PBE run on BaCaOSe in P4/mmm finished: m_e* = 0.40 m₀
r2SCAN run on α-Li2O finished: calculated electronic band gap = 5.72 eV; vs measured: optical gap = 6.6 eV (optical absorption)